* SnGeBr2I2 [P2/m], 2D slab, 1L: rVV10 cleaving energy 0.26 J/m²
* In2HfSiO7 [Cm]: DFT-PBE density 5.914 g/cm³, average nearest-neighbour interatomic distance 1.845 Å, unit-cell parameter a 6.648 Å, b-axis lattice constant 8.956 Å, c-axis length 5.271 Å, β (conventional cell) 101.3 degrees
* Cd2SnSe2Te (11-20) [P-3m1], 6.3 Å slab: DFT-PBEsol mean density of states in a window of roughly ±0.2 eV centred on EF 0.398 states/eV per atom
* NbP (niobium monophosphide) [I41md], (110) facet, 8.2 Å slab: DFT-r2SCAN γ_surf 2.26 J/m²
* CoAgCu2 [P-6m2]: EAM (force field) softest optical mode frequency at q = 0 (negative if unstable) 51.38 cm⁻¹
* ZrHfS3Te [Cm], 2D slab, 2 monolayers: PBE+D3(BJ) (remark: doubtful) mean density of states in a window of roughly ±0.2 eV centred on EF 0.111 states/eV per atom
* LiCoPO4 (lithium cobalt(II) phosphate) [I-4], (100) facet, 4.8 Å slab: WC electron affinity χ 4.85 eV
* CoFeTa9S6 [P-6]: DFT-PBE (remark: doubtful) volume per atom 18.1 Å³ per atom
* ZnCd2MgS2O2 [Amm2], S-site P (P_S) (next to 2 Zn), 1-in-8 replacement: DFT-r2SCAN (remark: doubtful: it includes the strain energy of another functional's geometry) energy of substitution 2.81 eV
* Te [C2]: PBEsol+D3(BJ) volume per atom 29.9 Å³ per atom; vs observed: Te (P3121): volume = 33.94 Å³/atom (diffraction)
* Li4Zn4As3P [P-43m]: DFT-HSE06 (remark: doubtful: it includes the strain energy of another functional's geometry) enthalpy of mixing ΔH_mix from the F-43m end members LiZnP and LiZnAs 3.267 meV atom⁻¹
* NiCoIrSi6 (100) [I4mm], 3.9 Å slab: DFT-r2SCAN calculated E_gap 0.00 eV
* BiI3 (bismuth(III) iodide) [P-31m], 2D slab, 1L: DFT-HSE06 electron affinity χ 3.78 eV
* SiSeS, 2D slab: DFT-PBEsol (remark: doubtful: it includes the strain energy of another functional's geometry) heat of formation -0.53 eV/atom
* ZnGeO3 (zinc metagermanate) [R32]: PBE+D3 (remark: doubtful: it includes the strain energy of another functional's geometry) heat of formation -1.52 eV/atom
* SnSi5Ge5C [Pm], Si-site Sb (Sb_Si) (site 1 of 5), 1-in-10 replacement: DFT-PBE mean density of states in a window of roughly ±0.4 eV centred on EF 0.129 states/eV per atom
* KBiF6 (potassium hexafluorobismuthate(V)) [Ia-3], K-site Cs (Cs_K), 1-in-4 replacement: DFT-PBE energy of substitution -0.09 eV
* Ni4W (110) [I4/m], 4.0 Å slab: SevenNet-0 (machine-learned potential) γ_surf 2.35 J/m²
* Ga2PAs [P3m1]: HSE03 calculated largest gap near EF 1.552 eV, calculated HOMO-LUMO energy gap ΔEHL 1.552 eV; vs observed: GaP0.5As0.5 (alloy, F-43m): band gap = 2.05 eV
* InSb (indium monoantimonide), (110) facet, 13.9 Å slab: DFT-r2SCAN average nearest-neighbour interatomic distance 2.826 Å, film thickness t from the outermost nuclear positions 12.18 Å, shortest nearest-neighbor distance 2.811 Å
* Ru3Re [P63/mmc]: DFT-PBE mean density of states in a window of roughly ±0.2 eV centred on EF 0.724 states/eV per atom
* NaTl-type LiCd [Fd-3m], (111) surface, 3.8 Å film: LDA (VWN) (remark: doubtful: it includes the strain energy of another functional's geometry) γ_surf 1.16 J/m²
* NaSbO2 (sodium metaantimonite) [C2/c], (001) facet, 6.6 Å slab: DFT-r2SCAN electron affinity χ 2.96 eV
* MgYTl [P-62m], (10-10) surface, 13.1 Å film: DFT (LDA) (remark: doubtful: it includes the strain energy of another functional's geometry) γ_surf 1.43 J/m²
* NbTa5N6 [P-62m]: DFT-PBEsol volume per atom 11.2 Å³ per atom
* KNaTeO3 [P3]: DFT-r2SCAN heat of formation -1.63 eV/atom
* PbGeBr2I2 [P2/m]: rVV10 volume per atom 36.0 Å³ per atom
* zincblende cadmium(II) selenide [F-43m]: DFT-PBE volume per atom 29.8 Å³ per atom; vs observed: CdSe (P63mc): volume = 28.05 Å³/atom (diffraction)
* Nb3ZrC4 [R-3m], C-site P (P_C) (next to 3 Nb and 3 Zr), dopant: P, 6.25%: DFT-r2SCAN mean density of states in a window of roughly ±0.4 eV centred on EF 0.296 states/eV per atom
* GeSi4 [Cm], In substituting for Ge (site 2 of 2), 1 in 6: vdW-DF-cx (remark: doubtful: it includes the strain energy of another functional's geometry) energy of substitution 1.24 eV
* B1 hafnium(IV) carbide (001), 7.0 Å slab: DFT (LDA) mean density of states in a window of roughly ±0.2 eV centred on EF 0.174 states/eV per atom
* ZnMgO2 (11-20) [R-3m], 5.9 Å slab: DFT (LDA) average nearest-neighbour interatomic distance 1.985 Å, film thickness t from the outermost nuclear positions 4.378 Å, shortest nearest-neighbor distance 1.971 Å